Calculated properties

Task: estimate the r2SCAN meta-GGA result for ordered Mg0.5Cd0.5Se [#115] (constrained to the MgCdS2 lattice).
Answer: computed VBM–CBM gap 2.3 eV

Task: estimate the r2SCAN meta-GGA result for ordered Al2Sn0.5Si0.5Te [#82] (constrained to the Al4SnSiSe2 lattice).
Answer: frequency of the lowest Γ-point optical mode (negative values denote imaginary frequencies) 48.49 cm-1

Q: What does r2SCAN meta-GGA give for ordered In0.5Al0.5N [#156]?
A: The computed minimum direct band gap is 1.380 eV.
As measured, In0.5Al0.5N (alloy, wurtzite, P63mc) has an optical gap of 2.56 eV (film, sputtered on sapphire, degenerate n-type 10^20-10^21 cm-3, Burstein-Moss shifted).

Q: What does PBEsol+DMFT give for the strontium cobalt silicide SrCoSi [#129]?
A: The largest lasting magnetic moment of any d shell in the paramagnetic regime is 0.092 μ_B, the maximum short-time (τ = 0) d-shell moment is 1.347 μ_B and the quasiparticle mass renormalization is 1.130.

Q: What does HSE06 hybrid DFT give for the niobium nitride Nb4N5 [#87] (+0.8% (001) biaxial strain)?
A: The computed VBM–CBM gap is 0.0 eV.

Task: estimate the HSE06 hybrid DFT result for Ga4NP2Sb [#156] (ε_[1-100] = +2%, uniaxial).
Answer: density of states N(E) averaged over approximately E_F ± 0.2 eV 0.067 states/eV per atom, elastic strain energy 1.739 meV atom⁻¹ and σ (uniaxial, tension positive) 1.156 GPa

Task: estimate the PET-OMat-S (machine-learned potential) result for the Cr-Ir compound Cr2Ir [#63] (remark: without LO-TO splitting).
Answer: highest phonon wavenumber at q = 0 (without LO–TO splitting) 266 cm-1

Task: estimate the mBEEF result for dizirconium silicide (Zr2Si) [#140].
Answer: ΔE_f -0.8 eV atom⁻¹
Experiment gives Zr2Si (I4/mcm) a formation enthalpy of -50 kcal/mol (CuAl2 type, 298 K).

Q: What does DFT (PBEsol) give for Y3Ni2CuAl3 [P-62m]?
A: The bulk modulus B is 98 GPa.

Q: What does AM05 give for AlN [F-43m]?
A: The computed minimum direct band gap is 4.133 eV.
As measured, AlN (F-43m) has a smallest direct gap of 5.93 eV (film, spectroscopic ellipsometry).

Task: estimate the PET-OMat-S (machine-learned potential) result for MgPd5 [Cmmm] (at 4.5 GPa) (remark: without LO-TO splitting).
Answer: highest phonon wavenumber at q = 0 (without LO–TO splitting) 266 cm-1

Q: What does LDA+U give for copper selenophosphate (Cu3PSe4) [#121]?
A: The elastic modulus C13 is 66.94 GPa, the elastic modulus C33 is 101.5 GPa, the elastic modulus C44 is 42.04 GPa, the ν_H is 0.330, the longitudinal wave velocity of the polycrystalline aggregate is 4.576 km s⁻¹ and the v_t (polycrystal) is 2.307 km s⁻¹.

Q: What does DFT (PBEsol) give for KRhSSe [R3m]?
A: The frequency of the lowest Γ-point optical mode (negative values denote imaginary frequencies) is 99.80 cm-1, the lattice thermal conductivity at 300 K, averaged over x, y and z is 7.721 W/(m K), the lattice contribution to the thermal conductivity normal to the c axis at 300 K is 10.47 W/(m K), the κ_L,c(300 K) is 2.216 W/(m K) and the lattice thermal conductivity (κ_xx + κ_yy + κ_zz)/3 at 300 K with one isotope per element is 7.886 W/(m K).

Q: What does PET-OMAD-S (machine-learned potential) give for the barium platinum arsenide BaPt2As2 [#139]?
A: The bulk modulus B is 86 GPa.

Q: What does LAK give for ordered Al0.5In0.25Ga0.25Te0.5Se0.25S0.25 [#8] (remark: doubtful: it includes the strain energy of another functional's geometry)?
A: The ΔE_f is -0.6 eV atom⁻¹.

Task: estimate the DFT (PBEsol) result for the Cr-Fe-Al compound Cr3FeAl4 [#123] (remark: not the ground state).
Answer: v_t (polycrystal) 4.257 km s⁻¹ and elastic-constant Debye temperature T_D 596.8 K